Simulation summary

compound & space group & system & theory & cell volume per atom [A^3/atom] & measured \\
\hline
Cu$_3$W & P6$_3$/mmc & - & r²SCAN & 13 & - \\
PdCoY$_2$C & P4/mmm & - & r²SCAN & 18 & - \\
Ga$_2$ZnMgSr & I$\bar{4}$m2 & - & r²SCAN+D3(BJ) & 21 & - \\
Sc$_2$S & P$\bar{3}$m1 & +1.2% axial strain in the [1$\bar{1}$00] direction & GGA-PBEsol & 20 & - \\
Ga$_3$InP$_2$As$_2$ & R3m & - & HISS & 22 & - \\
V$_5$Ge & Cmmm & - & r²SCAN & 13 & - \\
Zn2OS & Pmmn & - & r²SCAN & 14 & - \\
ScAlN2 & I41/amd & - & r²SCAN & 10 & - \\
GaPt$_2$Sc & P6$_3$/mmc & - & HSE & 17 & - \\
Ti$_2$NbSiC$_4$ & P3m1 & - & WC & 13 & - \\
AlCuNi$_2$ & Pmmm & - & TM & 11 & - \\
Bi2S3 & R-3m & - & MACE-MPA-0+D3(BJ) (machine-learned potential) & 26 & Bi2S3 (Pnma): volume = 25.11 Å³/atom (diffraction) \\
ordered Sn$_{0.5}$Ge$_{0.5}$ & P6$_3$mc & +1% axial strain in the [0001] direction & r²SCAN & 29 & - \\
thallium(I) sulfide & P$\bar{3}$m1 & - & r²SCAN & 32 & volume = 28.71 Å³/atom (diffraction) \\
Bi$_3$Ca$_4$K$_4$As & I4mm & - & r²SCAN & 39 & - \\
IrMnTaTi & F$\bar{4}$3m & - & rMS-RPBEl & 15 & - \\